With r2SCAN+rVV10, we obtain for rhombohedral P2Te2S (R-3m) a hole mass (harmonic mean over directions) of 0.248 m_e.
Calculations on orthorhombic Mn3HgSTe3 (Amm2) with HSE06 hybrid DFT (remark: not the ground state) yield a net moment of 1.9 μB/atom.
Calculations on CdHgZn2Te4 (Cm) (+2% uniaxial strain along [100], other dimensions held) with DD-RSH-CAM yield a theoretical smallest direct gap of 1.328 eV.
Calculations on rhombohedral SnPbSc2O6 (R3) with SG4 yield an elastic constant C13 of 93.70 GPa, an elastic constant C33 of 195.9 GPa, an elastic constant C44 of 55.23 GPa, a Poisson's ratio (Hill average) of 0.322, a longitudinal speed of sound in a polycrystal of 5.854 km/s and a transverse speed of sound in a polycrystal of 3.003 km/s.
With DFT (PBEsol), we obtain for rhombohedral TlCsO2 (R-3m) (-1.5% biaxial strain in the (0001) plane) a volume of 18 Å³/atom.
Calculations on tetragonal NiPt2Ti (I4/mmm) with r2SCAN meta-GGA yield a resistivity times mean free path, ρλ (in the basal plane) of 15.90 10⁻¹⁶ Ω m² and a resistivity times mean free path, ρλ (along c) of 10.88 10⁻¹⁶ Ω m².
Calculations on monoclinic VZn4PN6 (Cm) with DFT (PBEsol) yield a transverse speed of sound in a polycrystal of 3.789 km/s and an elastic Debye temperature of 569.7 K.
Calculations on orthorhombic AuCuRuV (Pmmm) with WC (remark: doubtful) yield a mean Fermi velocity of 2.840 10⁵ m/s.
Calculations on NbNiRhAl3 (I4/mmm) with DFT (PBEsol) yield a density of states within about 0.4 eV of the Fermi level of 0.518 states/eV per atom, a shear modulus (Hill average) of 63.03 GPa, a Young's modulus (Hill average) of 168.8 GPa, a highest zone-centre vibration of the computed cell of 361.1 cm⁻¹, an energy of mixing from NbNi2Al3 and NbRh2Al3 in the P4/mmm structure of 32.27 meV/atom and a Poisson's ratio (Hill average) of 0.339.
With r2SCAN meta-GGA, we obtain for rhombohedral AlZnNiLa (R3m) a phonon-limited resistivity at 300 K of 65 μΩ cm.
Calculations on SiH4 (I-43m) with rev-vdW-DF2 yield a theoretical smallest direct gap of 6.783 eV.
With PET-MAD-S 1.6+D3(BJ) (machine-learned potential), we obtain for monoclinic Al3InSb2As2 (Cm) a volume of 27 Å³/atom.
Calculations on tetragonal Al2BeSiN4 (I-42m) with DFT-LDA yield a theoretical band gap of 3.4 eV.
With PET-OMat-S (machine-learned potential), we obtain for Al4PAs3 (Amm2) a shear modulus (Hill average) of 40.86 GPa, a Young's modulus (Hill average) of 102.8 GPa, a Poisson's ratio (Hill average) of 0.257, a Vickers hardness (empirical estimate) of 6.169 GPa, a longitudinal speed of sound in a polycrystal of 6.152 km/s and a transverse speed of sound in a polycrystal of 3.516 km/s.
With DFT (PBEsol), we obtain for monoclinic PtTa5 (C2/m) (-0.75% biaxial strain in the (100) plane) a lowest optical phonon at the zone centre (negative if imaginary) of 105.0 cm⁻¹.
Calculations on LaLuCo2Si2 (Imma) with MACE-MPA-0 (machine-learned potential) (remark: doubtful: it relaxed to a cell whose proportions differ from the given one's by over 8%) yield an energy of formation of -0.7 eV/atom.
With HSE06 hybrid DFT, we obtain for cubic PdRuHf2 (Fm-3m) a density of states within about 0.2 eV of the Fermi level of 0.555 states/eV per atom and a mean Fermi velocity of 5.656 10⁵ m/s.
Calculations on monoclinic Y2Si2S7 (C2/m) with SevenNet-l3i5 (machine-learned potential) yield a volume of 25 Å³/atom.
With DFT (PBEsol), we obtain for Ba4CoCuO6 (C2/m) an energy of formation of -2.1 eV/atom.
Calculations on TiNiGe (Pnma) with vdW-DF2 (remark: without LO-TO splitting) yield a top optical phonon of 270 cm-1.
Calculations on CaTiF6 (Fm-3m) with r2SCAN meta-GGA yield a volume of 17 Å³/atom. In the lab, CaTiF6 (R-3m) shows a volume of 16.99 Å³/atom (diffraction).
With HSE06+D3(BJ), we obtain for PN2F5 (P1) an energy of formation of -2.1 eV/atom.
Calculations on monoclinic ZrLi2K2Se4 (C2/m) with AK13 yield a mean electronic relative permittivity of 4.851 and a long-wavelength refractive index (mean over directions) of 2.203.
With r2SCAN meta-GGA, we obtain for tetragonal Ru2PtTi (P4/mmm) (on the lattice of TiPtNi2) a density of states within about 0.2 eV of the Fermi level of 0.866 states/eV per atom, a mean Fermi velocity of 4.769 10⁵ m/s, a Drude plasma energy (mean over directions) of 7.136 eV, a Drude plasma energy (in the basal plane) of 7.334 eV, a Drude plasma energy (along c) of 6.723 eV and a resistivity times mean free path, ρλ (mean over directions) of 5.507 10⁻¹⁶ Ω m².
With DFT (PBEsol), we obtain for orthorhombic InSe (Pnnm) (remark: doubtful: it relaxed to a cell whose proportions differ from the given one's by over 8%) an energy of formation of -0.5 eV/atom. When InSe (phase not stated) is measured, the formation enthalpy is -28 kcal/mol (298 K).
With r2SCAN meta-GGA, we obtain for KMgPCl6 (P312) a lowest optical phonon at the zone centre (negative if imaginary) of 38.75 cm⁻¹, a mean electronic relative permittivity of 3.102, a long-wavelength refractive index (mean over directions) of 1.761 and a birefringence (extraordinary less ordinary index) of -0.166.
With DFT (PBEsol), we obtain for orthorhombic Ni2AgMo (Pmm2) a density of states within about 0.2 eV of the Fermi level of 1.072 states/eV per atom, a mean Fermi velocity of 2.473 10⁵ m/s, a shear modulus (Hill average) of 43.71 GPa, a Young's modulus (Hill average) of 122.8 GPa, a Drude plasma energy (mean over directions) of 4.319 eV and a resistivity times mean free path, ρλ (mean over directions) of 8.908 10⁻¹⁶ Ω m².
Calculations on rhombohedral WTa2B6 (R-3m) with HISS yield a lowest optical phonon at the zone centre (negative if imaginary) of 107.4 cm⁻¹.
Calculations on monoclinic TiSc4O8 (C2/m) (-1.5% biaxial strain in the (010) plane) with DFT (PBEsol) yield an energy relative to the unstrained cell of 4.411 meV/atom and a mean in-plane stress, positive in tension of -3.980 GPa.
With HSE06 hybrid DFT, we obtain for BaAs3 (P21/c) a highest zone-centre vibration of the computed cell of 270.7 cm⁻¹.
Calculations on tetragonal ZnCuYLa (P4mm) with DFT (PBEsol) yield an elastic Debye temperature of 233.6 K.
Calculations on tetragonal CaLiBN2 (I-4m2) with HSE06 hybrid DFT yield a theoretical band gap of 3.5 eV.